r2SCAN+rVV10 run on triclinic AuSbS3 (#2) finished: mean atomic volume = 22.6 Å3/atom
DFT-r2SCAN run on rhombohedral Ba2SrGe2 (#148) finished: mean atomic volume = 36.7 Å3/atom
DFT-HSE06 run on hexagonal Mg2Mo3O8 (#186) finished: mean atomic volume = 10.9 Å3/atom [lab value: volume = 10.93 Å³/atom (293 K, diffraction)]
SCAN run on rhombohedral Y2S3 (#167) finished: mean atomic volume = 25.3 Å3/atom [lab value: Y2S3 (P21/m): volume = 23.57 Å³/atom (293 K, diffraction)]
DFT-r2SCAN run on rhombohedral Cs6CdTl6Sn6 (#148) finished: mean atomic volume = 41.8 Å3/atom
r2SCAN+U run on lithiophilite (LiMnPO4) finished: mean atomic volume = 10.8 Å3/atom [lab value: volume = 10.81 Å³/atom (diffraction)]
r2SCAN+rVV10 run on monoclinic BiAuHfTe4 (#8), spin polarisation off finished: mean atomic volume = 31.7 Å3/atom
DFT-PBEsol run on tetragonal ScTi14FeC15H (#119) finished: mean atomic volume = 9.9 Å3/atom